Q: What does optB86b-vdW give for β-iron monoboride?
A: The isotropic shear modulus is 139 GPa, the isotropic Young's modulus is 361 GPa, the isotropic Poisson's ratio is 0.297, the elastic constant C11 is 380 GPa, the elastic constant C12 is 259 GPa and the elastic constant C13 is 194 GPa.
As measured, it has a Young's modulus of 588.4 GPa (orthorhombic) and a Poisson's ratio of 0.15.

Task: estimate the HSE06+D3 result for hexagonal tantalum diboride.
Answer: isotropic shear modulus 243 GPa, isotropic Young's modulus 591 GPa, isotropic Poisson's ratio 0.215, elastic constant C11 696 GPa, elastic constant C12 145 GPa and elastic constant C13 228 GPa
In experiments on it, the shear modulus is 228 GPa (powder) and the Young's modulus is 551 GPa.

Task: estimate the OFR2 result for ZrSi2 (Cmcm).
Answer: isotropic shear modulus 97.6 GPa, isotropic Young's modulus 236 GPa, isotropic Poisson's ratio 0.209, elastic constant C11 257 GPa, elastic constant C12 84.6 GPa and elastic constant C13 96.5 GPa
In experiments on ZrSi2 (Cmcm), the Young's modulus is 262.82 GPa (293 K) and the Poisson's ratio is 0.22.

Q: What does BEEF-vdW give for YAB (yttrium aluminium borate) (R32)?
A: The isotropic shear modulus is 84.1 GPa, the isotropic Young's modulus is 219 GPa, the isotropic Poisson's ratio is 0.302, the elastic constant C11 is 375 GPa, the elastic constant C12 is 194 GPa and the elastic constant C13 is 85.0 GPa.
Experiment gives YAl3(BO3)4 (R32) a C11 of 404.7 GPa (295 K, ultrasonic pulse-echo), a C12 of 211.4 GPa (295 K, ultrasonic pulse-echo) and a C13 of 97.5 GPa (295 K, ultrasonic pulse-echo).

Q: What does vdW-DF3-opt2 give for 2H-zinc monosulfide?
A: The isotropic shear modulus is 32.6 GPa, the isotropic Young's modulus is 85.1 GPa, the isotropic Poisson's ratio is 0.308, the elastic constant C11 is 120 GPa, the elastic constant C12 is 56.4 GPa and the elastic constant C13 is 42.2 GPa.
Experimentally, it has a shear modulus of 33.3 GPa (single crystal), a Young's modulus of 87.3 GPa (single crystal), a Poisson's ratio of 0.31 (single crystal), a C11 of 122 GPa (single crystal, ultrasonic), a C12 of 66.3 GPa and a C13 of 50.9 GPa.

Task: estimate the rVV10 result for Bi2 Ge3 O9 (P63/m).
Answer: isotropic shear modulus 30.2 GPa, isotropic Young's modulus 76.3 GPa, isotropic Poisson's ratio 0.265, elastic constant C11 106 GPa, elastic constant C12 26.6 GPa and elastic constant C13 36.2 GPa

Q: What does r2SCAN+D4 give for sphalerite-type cadmium(II) telluride?
A: The isotropic shear modulus is 14.0 GPa, the isotropic Young's modulus is 37.7 GPa, the isotropic Poisson's ratio is 0.349, the elastic constant C11 is 52.6 GPa, the elastic constant C12 is 36.1 GPa and the elastic constant C13 is 36.1 GPa.
Experiment gives it a shear modulus of 13.9 GPa (polycrystal), a Young's modulus of 38.4 GPa, a Poisson's ratio of 0.41 (zincblende), a C11 of 53.5 GPa (cubic) and a C12 of 36.5 GPa (single crystal, 293 K, ultrasonic).

Q: What does HSEsol give for cubic rubidium tetrahydridoborate (F-43m)?
A: The isotropic shear modulus is 8.49 GPa, the isotropic Young's modulus is 21.2 GPa, the isotropic Poisson's ratio is 0.246, the elastic constant C11 is 33.2 GPa, the elastic constant C12 is 4.3 GPa and the elastic constant C13 is 4.3 GPa.

Q: What does vdW-DF2 give for cubic columbium carbide?
A: The isotropic shear modulus is 176 GPa, the isotropic Young's modulus is 431 GPa, the isotropic Poisson's ratio is 0.223, the elastic constant C11 is 548 GPa, the elastic constant C12 is 115 GPa and the elastic constant C13 is 115 GPa.
Measurements on it find a shear modulus of 167 GPa (average shear modulus), a Young's modulus of 488 GPa (room-temperature experiment of Brown et al. 1966), a Poisson's ratio of 0.22 (experiment of Brown et al. 1966), a C11 of 620 GPa (rock salt, single crystal) and a C12 of 200 GPa (rock salt, single crystal).